Computed values

Q: What does r²SCAN give for FeCoNi₂ (Pmmn)?
A: The volume is 11 Å³ per atom.

Task: estimate the r2SCAN+rVV10 result for PbSeO₃ (R3m).
Answer: volume 16 Å³ per atom
As measured, PbSeO3 (P21/m) has a volume of 16.00 Å³/atom (diffraction).

Q: What does r²SCAN give for CsK2Fe8Te8 (Immm)?
A: The volume is 29 Å³ per atom.

Q: What does r2SCAN+U give for MnV5O12 (Pm)?
A: The volume is 10 Å³ per atom.

Q: What does rev-vdW-DF2 give for TlBi₂As₂ (R-3m)?
A: The volume is 28 Å³ per atom.

Task: estimate the r²SCAN result for Sc₂NbB₅ (Cmcm).
Answer: volume 10 Å³ per atom

Q: What does r2SCAN+U give for Zr7Ti2O9 (P-62m)?
A: The volume is 12 Å³ per atom.

Q: What does r²SCAN give for Hf₂WB₆ (R-3m)?
A: The volume is 9 Å³ per atom.

Q: What does r²SCAN give for Sc₂TaC₃ (Immm)?
A: The volume is 12 Å³ per atom.

Q: What does HSE06 give for MgGeAs2 (Pna21)?
A: The volume is 25 Å³ per atom.

Task: estimate the HSE06 result for RbCu₂SiS₂F₃ (P-4).
Answer: volume 25 Å³ per atom

Q: What does HSEsol give for GdBiFe₂O₆ (Pmn2₁)?
A: The volume is 11 Å³ per atom.